When Sn<sub>2</sub>Ge<sub>3</sub>S<sub>2</sub>Se<sub>3</sub> (R3m, no. 160) is calculated with HSE, the calculated band gap is 0.26 eV. When unstrained In2Te3 (F-43m) is measured, the volume is 35.18 Å³/atom (diffraction). We ran r²SCAN+D3(BJ) on Bi2Te3-type In<sub>2</sub>Te<sub>3</sub> (+4.5% [11-20] uniaxial strain) and found that its volume is 31.3 Å³/atom. When W2Rh2CuAl3 (P4mm) is calculated with GGA-PBEsol, the bulk modulus is 196 GPa. We ran rSCAN on Ga<sub>3</sub>B<sub>2</sub>P<sub>3</sub>Sb<sub>2</sub> (R3m, no. 160) ((0001) in-plane biaxial strain of +1%) and found that its density of states within about 0.2 eV of the Fermi level is 0.095 states/eV per atom.